How well do first-principles methods describe K3BeZr6Cl15 (C2/c)?

Volume
- calculated, r2SCAN+rVV10: 25.77 Å³/atom
- measured: 26.22 Å³/atom (diffraction)